Calculated properties

With r2SCAN+rVV10, we obtain for HgCd3Se4 (P-43m) an atomic volume of 29 Å³ per atom.

With r2SCAN meta-GGA, we obtain for the Pd-Zn compound Pd$_{4}$Zn$_{3}$ (R$\bar{3}$) a net magnetic moment μ of 0.0 μ_B/atom.

With r2SCAN meta-GGA, we obtain for Pb$_{2}$YSbO$_{6}$ (Fm$\bar{3}$m) an atomic volume of 14 Å³ per atom. In experiments on Pb2YSbO6 (C2/c), the volume is 14.33 Å³/atom (300 K, diffraction).

Calculations on zinc gold gallium selenide (ZnAuGaSe$_{3}$) (Cm) with r2SCAN+rVV10 yield an atomic volume of 24 Å³ per atom.

Calculations on columbite-type nickel metavanadate with r2SCAN+U (remark: the magnetic order is undecided) yield a net magnetic moment μ of 0.2 μ_B/atom.

With r2SCAN meta-GGA, we obtain for the (01-12) surface of LaRhF6 (R-3) an E$_{surf}$ of 0.5 J/m².

Calculations on the (10-10) surface of hexagonal Mn3Ge (P63/mmc) with r2SCAN meta-GGA yield an E$_{surf}$ of 1.1 J/m².

Calculations on Al$_{2}$Sn$_{4}$O$_{10}$(O$_{2}$) (P$\bar{1}$) (temperature: 300, grain: 20, mass of: Sn, mass: 28.1) with Boltzmann equation in r2SCAN+rVV10, with Sn's mass set to 28.1 yield a coherence fraction κ$_{C}$/(κ$_{P}$ + κ$_{C}$) at room temperature from r2SCAN BTE calculations with one element's mass modified of 15.07 %, a four-phonon contribution to the total scattering rate of heat-carrying phonons at room temperature with one element's mass modified (BTE, r2SCAN) of 20.5 %, a phonon mean free path at 50% cumulative lattice thermal conductivity at room temperature (BTE, r2SCAN, one element's mass changed) of 6.2 nm, a κ$_{L}$ along a at room temperature (BTE, r2SCAN, one element's mass modified) of 3.92 W m⁻¹ K⁻¹, a b-direction κ$_{ph}$ at room temperature from the Peierls–Boltzmann equation at the r²SCAN level, with one element assigned a different atomic mass of 3.39 W m⁻¹ K⁻¹ and a lattice thermal conductivity along the c axis at room temperature (BTE, r2SCAN, one element's mass modified) of 4.08 W m⁻¹ K⁻¹.

Calculations on the (121) surface of CaAg2 (Imma) with r2SCAN meta-GGA yield a work function φ of 3.3 eV.

Calculations on the Ba-Ag compound Ba$_{3}$Ag$_{2}$ (R$\bar{3}$) with r2SCAN+rVV10 yield a plasma frequency along the a axis of 1.73 eV, an ω$_{p}$ (E ∥ b) of 1.73 eV, a c-axis plasma frequency of 1.76 eV and a maximum directional plasma frequency ω$_{p}$,max of 1.76 eV.

With DD-r2SCANH with spin-orbit coupling, we obtain for BeTe (beryllium telluride) (F$\bar{4}$3m) a bandgap difference (lowest direct − fundamental, DD-r2SCANH) of 1.74 eV.

Calculations on BiNiO(AsO$_{4}$) (P$\bar{1}$) with Boltzmann equation in r2SCAN (remark: without scattering by spins) yield a κ$_{L}$,max/κ$_{L}$,min at room temperature (r2SCAN, BTE) of 1.39, a lattice contribution to the thermal conductivity along the least conducting axis at room temperature, calculated by solving the BTE with the r²SCAN functional of 4.04 W m⁻¹ K⁻¹ and an average lattice thermal conductivity at room temperature (r2SCAN) of 4.88 W m⁻¹ K⁻¹.

Calculations on RaMn$_{2}$O(AsO$_{4}$)$_{2}$ (C2) with r2SCAN+U yield a shear modulus G of 28 GPa and a Young's modulus (Y) of 72 GPa.

With r2SCAN meta-GGA, we obtain for the Fe-Co-Ga compound Fe$_{2}$Co$_{3}$Ga (P$\bar{3}$m1) a K$_{0}$ of 209 GPa.

With r2SCAN+rVV10, we obtain for LiHf3Se6 (P-31m) an E$_{f}$ of -1.5 eV/atom.

With r2SCAN, with independent particles, we obtain for the Fe-Co compound Fe$_{8}$Co (I4/mmm) an imaginary part of the film's refractive index at 193 nm of 1.61, a Re(ñ) of the film at 193 nm of 0.81 and a thickness for OD 3 at 193 nm of 71 nm.

Calculations on scandium vanadium oxide (ScVO$_{3}$) (Ibca) (temperature: 300) with Boltzmann equation in r2SCAN+U yield a mean relative phonon linewidth at room temperature (r2SCAN+U) of 1.0 % and a proportion of κ$_{lat}$ carried by intermode tunnelling at room temperature calculated with r2SCAN+U of 5.53 %.

Calculations on Li2CoF4 (Imma) with r2SCAN+U (remark: without scattering by spins) yield a κ$_{ph}$,a (300 K, r2SCAN+U BTE) of 4.42 W m⁻¹ K⁻¹, a lattice thermal conductivity along the b axis at room temperature (BTE, r2SCAN+U) of 6.24 W m⁻¹ K⁻¹, a phonon thermal conductivity in the c direction at room temperature from the BTE with r2SCAN+U force constants of 4.19 W m⁻¹ K⁻¹, a largest principal value of the r2SCAN+U BTE lattice thermal conductivity tensor at room temperature of 6.24 W m⁻¹ K⁻¹ and an average lattice thermal conductivity of the isotopically pure crystal at room temperature (BTE, r2SCAN+U) of 4.96 W m⁻¹ K⁻¹.

With Boltzmann equation in r2SCAN, with Pd's mass set to 58.7, we obtain for the Sc-Nb-Pd-Sn compound ScNbPd$_{2}$Sn$_{2}$ (R3m) (temperature: 300, mass of: Pd, mass: 58.7) a coherence fraction κ$_{C}$/(κ$_{P}$ + κ$_{C}$) at room temperature from r2SCAN BTE calculations with one element's mass modified of 0.61 %, a four-phonon contribution to the total scattering rate of heat-carrying phonons at room temperature with one element's mass modified (BTE, r2SCAN) of 3.2 %, a phonon mean free path at 50% cumulative lattice thermal conductivity at room temperature (BTE, r2SCAN, one element's mass changed) of 100.9 nm, a κ$_{L}$ along a at room temperature (BTE, r2SCAN, one element's mass modified) of 13.23 W m⁻¹ K⁻¹, a b-direction κ$_{ph}$ at room temperature from the Peierls–Boltzmann equation at the r²SCAN level, with one element assigned a different atomic mass of 13.23 W m⁻¹ K⁻¹ and a lattice thermal conductivity along the c axis at room temperature (BTE, r2SCAN, one element's mass modified) of 11.22 W m⁻¹ K⁻¹.

With QSGW, we obtain for strontium bismuth oxide (SrBi$_{2}$O$_{6}$) (P$\bar{3}$1m) a calculated electronic band gap of 4.3 eV. When it is measured, the optical gap is 1.93 eV (diffuse reflectance).

With r2SCAN meta-GGA, we obtain for the Sc-Mn-Ga-Al compound ScMn$_{4}$Ga$_{4}$Al$_{4}$ (I4/mmm) a K$_{0}$ of 93 GPa.

With HSE06 hybrid DFT, we obtain for BiSbTe$_{3}$ (R3m) a calculated direct band gap of 0.64 eV and a calculated SOC-corrected band gap of 0.06 eV.

Calculations on lithium hafnium nitride (LiHf$_{2}$N$_{3}$) (Cmcm) with HSE06 hybrid DFT yield a calculated electronic band gap of 1.5 eV.

Calculations on sodium gallium tungsten oxide (NaGaW$_{2}$O$_{8}$) (P2/c) with Boltzmann equation in r2SCAN+U yield a κ$_{C}$/(κ$_{P}$ + κ$_{C}$) at room temperature (r2SCAN+U phonon BTE) of 11.79 %, a κ$_{lat}$ anisotropy ratio (max/min) at room temperature from BTE calculations using r2SCAN with a Hubbard U correction of 3.01, a r2SCAN+U BTE phonon thermal conductivity κ$_{ph}$ in the direction of poorest heat conduction at room temperature of 1.92 W m⁻¹ K⁻¹, a mean phonon Γ/ω at room temperature (r2SCAN+U BTE) of 2.11 % and a directionally averaged κ$_{L}$ at room temperature (BTE, r2SCAN+U) of 3.48 W m⁻¹ K⁻¹.